1. SrAl₄ (space group I4/mmm), (100) surface, d_slab = 8.8 Å: DFT (LDA) electron work function 3.88 eV [lab value: SrAl4 (body-centred tetragonal, I4/mmm): work function = 3.05 eV (film, (001) face, UPS secondary electron cutoff)]
2. pyrite PdSe₂: MACE-MPA-0 (machine-learned potential) average volume per atom 20.4 Å3/atom [lab value: PdSe2 (Pbca): volume = 21.20 Å³/atom (diffraction)]
3. ordered In₀.₅Ga₀.₅AlO₃ (space group R3): DFT-PBEsol calculated band gap 3.17 eV
4. ordered TiSTe₀.₂₅Se₀.₇₅, two-dimensional structure: DFT-PBEsol (remark: doubtful) ionization potential 5.62 eV
5. ordered In₀.₅Ga₀.₅S (space group Pmn2₁), (100) surface, d_slab = 3.8 Å: LAK calculated minimum direct energy gap 1.838 eV
6. Ba₂AlTaO₆ (space group Fm3̄m): LAK calculated largest gap near EF 4.327 eV, calculated gap between the highest occupied and lowest unoccupied levels 4.327 eV
7. SnSiC2 (space group P3m1), neutral Sn-on-Si antisite (site 3 of 3), 36-atom cell: DFT-PBEsol mean outward relaxation of the nearest neighbours around the defect 0.200 Å, maximum change in position of a host atom 0.210 Å
8. GeSi15 (space group Amm2), neutral Si vacancy (site 3 of 8), 32-atom cell, Si-rich: PET-OMat-S (machine-learned potential) defect formation energy 3.28 eV
9. GaIn₅N₆ (space group P3m1), point defect V_N× (site 5 of 6), vs. pure elements, 36 atoms/cell: PET-OMat-S (machine-learned potential) defect formation energy 1.33 eV
10. HgZn₂S₂Se (space group Imm2), (100) surface, d_slab = 7.9 Å: HSE06@PBE CBM depth below vacuum 3.88 eV
11. TiMoN2 (space group P-6m2): DFT-PBEsol density of states within about 0.2 eV of the Fermi energy 0.343 states/eV per atom, average band velocity magnitude at EF 2.081 10⁵ m/s, Hill shear modulus 227.2 GPa, Hill-averaged Young's modulus 554.8 GPa, elastic stiffness constant C11 613.8 GPa, elastic stiffness constant C12 205.0 GPa
12. ordered ScTa₀.₅Nb₀.₅O₄ (space group Cmmm), (010) surface, d_slab = 6.9 Å: r2SCAN+D3(BJ)-ATM CBM depth below vacuum 3.83 eV
13. ordered Sc₀.₅In₀.₅N (space group Pmmn), (010) surface, d_slab = 6.9 Å: DFT-PBE ionization potential 4.04 eV
14. half-Heusler YPtBi, point defect V_Y×, 24-atom supercell: DFT (r2SCAN) mean outward relaxation of the nearest neighbours around the defect 0.074 Å, maximum change in position of a host atom 0.103 Å
15. rock-salt HfN (space group Fm3̄m): RPBE density of states within about 0.4 eV of the Fermi energy 0.292 states/eV per atom
16. Na₂O (space group Fm3̄m), point defect Mg_Na, substituted fraction x = 1/32: r2SCAN+D3(BJ) substitutional energy -0.23 eV